Crystal & Symmetry & System & Theory & Remark & Result & lab value \\
\hline
α-tin(II) sulfide & - & -1.2% biaxial strain in the (010) plane & GGA-PBEsol & doubtful: it relaxed to a cell whose proportions differ from the given one's by over 8% & wavenumber of the lowest-lying optical phonon at the Brillouin zone centre (negative if imaginary) 39.66 cm⁻¹; mean phonon thermal conductivity κ_ph at a temperature of 300 K 2.226 W m-1 K-1; direction-averaged lattice contribution to the thermal conductivity at 300 K with every element isotopically pure 2.264 W m-1 K-1 & unstrained SnS (Pnma): thermal conductivity 1.23 W/(m K) (polycrystal, 295 K, less the electrons' part, laser flash) \\
tetragonal TaTe4 (tantalum tetratelluride) & P4/mcc, no. 124 & +3.38% shear strain between [110] and [001] & GGA-PBEsol & - & wavenumber of the lowest-lying optical phonon at the Brillouin zone centre (negative if imaginary) 48.21 cm⁻¹ & - \\
delafossite CuInO2 & R-3m & +0.5% uniaxial strain along [0001] & r²SCAN & - & wavenumber of the lowest-lying optical phonon at the Brillouin zone centre (negative if imaginary) 122.4 cm⁻¹; mean phonon thermal conductivity κ_ph at a temperature of 300 K 31.55 W m-1 K-1; lattice thermal conductivity perpendicular to the c axis at 300 K 26.47 W m-1 K-1; c-axis phonon thermal conductivity κ_ph at T = 300 K 41.70 W m-1 K-1; direction-averaged lattice contribution to the thermal conductivity at 300 K with every element isotopically pure 32.31 W m-1 K-1 & - \\
Ba2CaZn3O3S3 & R3 & -3% biaxial strain in the (0001) plane & GGA-PBEsol & - & wavenumber of the lowest-lying optical phonon at the Brillouin zone centre (negative if imaginary) 59.04 cm⁻¹; average high-frequency dielectric constant 5.160; isotropically averaged refractive index n(λ → ∞) 2.272; birefringence (n_e − n_o) -0.204 & - \\